DFT-r2SCAN gives LuMg<sub>4</sub>Rh<sub>4</sub>Sc (P4/mmm, tetragonal) a shear modulus of 51 GPa and an E of 128 GPa.
r2SCAN+rVV10 gives As<sub>3</sub>CuMg<sub>2</sub>Sr<sub>2</sub> (P6<sub>3</sub>/mmc, hexagonal) a shear modulus of 43 GPa and an E of 103 GPa.
r2SCAN+rVV10 predicts that B<sub>6</sub>O<sub>13</sub>Zn<sub>4</sub> (I-43m, cubic) has a shear modulus of 94 GPa and an E of 244 GPa.
DFT-r2SCAN predicts that Hf<sub>2</sub>HgN<sub>2</sub>Y (P6<sub>3</sub>/mmc, hexagonal) has a shear modulus of 103 GPa and an E of 255 GPa.
r2SCAN+U gives Ge<sub>7</sub>O<sub>20</sub>V<sub>3</sub> (Cmmm, orthorhombic) a shear modulus of 149 GPa and an E of 374 GPa.
DFT-r2SCAN predicts that C<sub>3</sub>HfWZr (P6<sub>3</sub>mc, hexagonal) has a shear modulus of 206 GPa and an E of 499 GPa. Measurements on C3HfWZr (alloy, Fm-3m) find a Young's modulus of 443 GPa (ultrasonic).
DFT-r2SCAN gives CsGaH<sub>3</sub> (P-1, triclinic) a shear modulus of 4 GPa and an E of 12 GPa.
DFT-r2SCAN gives BrMg<sub>2</sub>N (Pna2<sub>1</sub>, orthorhombic) a shear modulus of 27 GPa and an E of 70 GPa.
DFT-r2SCAN gives Ce<sub>6</sub>N<sub>8</sub>Ta (Fm-3m, cubic) a shear modulus of 70 GPa and an E of 177 GPa.
r2SCAN+U predicts that MgNiCrO4 (P4122) has a shear modulus of 67 GPa and an E of 180 GPa.
DFT-r2SCAN predicts that CsSc<sub>2</sub>Te<sub>2</sub>Th (P4mm, tetragonal) has a shear modulus of 21 GPa and an E of 53 GPa.
DFT-r2SCAN gives O<sub>13</sub>Sn<sub>3</sub>Ta<sub>2</sub>Zn<sub>2</sub> (P-1, triclinic) a shear modulus of 65 GPa and an E of 171 GPa.
DFT-r2SCAN gives N<sub>2</sub>Sc<sub>3</sub>Zn (P6<sub>3</sub>/mmc, hexagonal) a shear modulus of 63 GPa and an E of 162 GPa.
r2SCAN+rVV10 predicts that AsSb (P2<sub>1</sub>3, cubic) has a shear modulus of 9 GPa and an E of 25 GPa.
r2SCAN+rVV10 gives AlInO<sub>4</sub>Zn (P2/m, monoclinic) a shear modulus of 71 GPa and an E of 189 GPa.
DFT-r2SCAN gives IrZr<sub>3</sub> (I-42m, tetragonal) a shear modulus of 27 GPa and an E of 77 GPa.
DFT-r2SCAN predicts that Na2CaHfTe4 (P2/m) has a shear modulus of 20 GPa and an E of 49 GPa.
DFT-r2SCAN predicts that N<sub>2</sub>W (P-6m2, hexagonal) has a shear modulus of 241 GPa and an E of 597 GPa.
DFT-r2SCAN gives CaIn<sub>8</sub>Sc<sub>7</sub>Te<sub>16</sub> (C2/m, monoclinic) a shear modulus of 23 GPa and an E of 57 GPa.
DFT-r2SCAN predicts that Au<sub>3</sub>NiPb<sub>4</sub>Sc<sub>4</sub> (I-42m, tetragonal) has a shear modulus of 39 GPa and an E of 102 GPa.
DFT-r2SCAN predicts that RbAcSiO4 (Pnma) has a shear modulus of 34 GPa and an E of 91 GPa.
DFT-r2SCAN gives C<sub>2</sub>Re<sub>3</sub>Tc (Pmc2<sub>1</sub>, orthorhombic) a shear modulus of 267 GPa and an E of 659 GPa.
r2SCAN+rVV10 gives Be3TeSe2 (P61) a shear modulus of 51 GPa and an E of 124 GPa.
r2SCAN+rVV10 predicts that Cu<sub>4</sub>Ir<sub>8</sub>Te<sub>15</sub> (P3m1, trigonal) has a shear modulus of 29 GPa and an E of 76 GPa.